compound  symmetry  theory  remark  result  expt.
MgSiAsP  I2₁2₁2₁  hybrid DFT (HSE06)  doubtful: it includes the strain energy of another functional's geometry  mixing energy relative to MgSiP₂ and MgSiAs₂ in the I4̄2d structure 5.410 meV atom⁻¹  -
BaPdGa  P6̄m2  hybrid DFT (HSE06)  -  DOS near E_F (about ±0.2 eV) 0.675 states/eV per atom; Fermi velocity averaged over the Fermi surface 4.868 10⁵ m/s  -
Tl₃InP₂Sb₂  C2  hybrid DFT (HSE06)  -  lowest ω_opt(Γ) (< 0 if imaginary) 32.99 1/cm  -
LaRu₂Ga₂  I4/mmm  r²SCAN+SOC  -  volume per atom 18.8 A^3/atom  -
GdCo₃B₂  P6/mmm  hybrid DFT (HSE06)  -  volume per atom 10.8 A^3/atom  volume 11.15 Å³/atom (diffraction)
CdGaAlSSe₃  P1  hybrid DFT (HSE06)  -  unit-cell edge length a 5.752 Å; lattice constant b 5.800 Å; c-axis length 6.697 Å; crystallographic density D_x 4.448 g/cc; avg. NN distance r_NN 2.372 Å; smallest first-neighbour distance of cadmium 2.564 Å  -
Ag₂ZnSnS₃Te  Cm  hybrid DFT (HSE06)  -  volume per atom 25.2 A^3/atom  -
InLaTe₂  R3m  MACE-MPA-0 (machine-learned potential)  -  G_VRH 11.74 GPa; Young's modulus (Voigt–Reuss–Hill average) 30.07 GPa; C11 41.17 GPa; C12 15.34 GPa; C13 11.33 GPa; C33 47.30 GPa  -